Simulation summary

Crystal, Space group, Functional, Average volume per atom [Å³ per atom], experimental value
Ge3Se5F2, P-1, r2SCAN+rVV10, 25, -
Nb2InB3, Cmcm, DFT-r2SCAN, 13, -
cubic GaAs, -, DFT-r2SCAN, 23, volume 22.59 Å³/atom (diffraction)
Ag3VO4, I-42m, r2SCAN+rVV10, 15, "Ag3VO4 (C2/c): volume 14.58 Å³/atom (100 K, diffraction)"